Calculated properties

Compound, Symmetry, Case, Functional, Remark, Result, experiment
alpha-MgH2, -, -, LDA (VWN), -, calculated Eg 3.4 eV, -
MgGeO2, P4mm, at 6 GPa, GGA-PBE, -, electron effective mass 0.96 m₀, -
beta-MoGe2, -, -, r²SCAN, -, N(E) within ~0.2 eV of EF 0.157 states/eV per atom; mean Fermi velocity ⟨vF⟩ 4.172 10⁵ m/s, -
HfZrBi2Br2, -, sheet, MACE-MPA-0 (machine-learned potential), -, heat of formation -0.6 eV atom⁻¹, -
AlLaGe, #187, -, GGA-PBE, -, calculated Eg 0.0 eV, "AlLaGe (I41md): band gap = 0 eV (a metal, no gap)"
MgCoTi4O8, F-43m, -, GGA-PBEsol, doubtful, net spin moment 0.1 Bohr magnetons per atom, -
MoTi, #65, -, r²SCAN, -, calculated Eg 0.0 eV, -
ZnO, -, "ε_[0001] = +0.5%, uniaxial", GW (G0W0@LDA), -, calculated direct band gap 2.177 eV, "unstrained ZnO (wurtzite, P63mc): band gap = 3.44 eV (single crystal, 10 K, photoluminescence)"